Computed values

With optB88-vdW, we obtain for ordered Hf$_{0.2}$Ti$_{0.8}$Se$_2$ (P-3m1, #164) (-1.2% biaxial strain in the (0001) plane) a calculated band gap E$_g$ of 0.00 eV.
Calculations on NaCl with GW (G₀W₀@PBE) yield a calculated band gap E$_g$ of 7.99 eV. When it is measured, the band gap is 8.97 eV.
With PET-OMat-S (machine-learned potential), we obtain for AgAl$_2$NbCo$_8$ (P3m1, #156) a C44 of 47.42 GPa.
Calculations on α-WB (I41/amd) with DFT-PBEsol yield a mean atomic volume of 10.3 Å3/atom. Measurements on it find a volume of 10.27 Å³/atom (diffraction).